DFT results

crystal; space group; system; functional; remark; result; experimental value
gamma-tungsten(VI) oxide; -; -0.8% axial strain in the [001] direction; revTPSS; doubtful: the cells may differ in a second way, such as a distortion that only some of them made, so their differences needn't come from the stated change; hole mass (harmonic mean over directions) 1.672 m_e; -
ZnWO₄ (zinc tungstate); No. 13; +1% axial strain in the [010] direction; GGA-PBE; doubtful; hole mass (harmonic mean over directions) 1.164 m_e; -
Zn2SnGeO6; R3; -; LDA; -; hole mass (harmonic mean over directions) 2.250 m_e; -
CdHgZnTe₃; No. 8; -; r²SCAN; -; hole mass (harmonic mean over directions) 0.138 m_e; -
delta-gallium(II) selenide; -; ε = +1% along [112̄0], all other strain components zero; r²SCAN; -; hole mass (harmonic mean over directions) 0.305 m_e; GaSe (P63mc): hole mass 1.17 m_e (film, 3 layers, in the basal plane, room-temperature ARPES)
Li₂TaNbO₆; No. 146; +2% axial strain in the [0001] direction; GGA-PBE; -; "hole mass (harmonic mean over directions) 1.803 m_e; energy relative to the unstrained cell 2.509 meV/atom; uniaxial stress, positive in tension 3.952 GPa"; -
LiBiO₃ (lithium bismuthate); No. 167; -; revPBE; doubtful: the gap is so narrow that the bands may be inverted; hole mass (harmonic mean over directions) 0.420 m_e; -
ordered WS₀.₂₅Se₁.₇₅; No. 156; +2.4% isotropic strain within the (0001) plane; GFN1-xTB (tight binding); -; "hole mass (harmonic mean over directions) 0.718 m_e; energy relative to the unstrained cell 13.23 meV/atom; mean in-plane stress, positive in tension 4.554 GPa"; -
LaAlO₃ (LAO); No. 74; under an applied pressure of 4.5 GPa; GGA-PBEsol; doubtful; hole mass (harmonic mean over directions) 1.528 m_e; -
Tl₃BiCl₆; No. 225; -; GGA-PBEsol; -; hole mass (harmonic mean over directions) 0.154 m_e; -
Cd₃Zn₂S₃Se₂; No. 8; -; optB88-vdW; -; hole mass (harmonic mean over directions) 0.252 m_e; -
zinc-blende titanium monocarbide; No. 216; -; WC; doubtful; hole mass (harmonic mean over directions) 0.830 m_e; -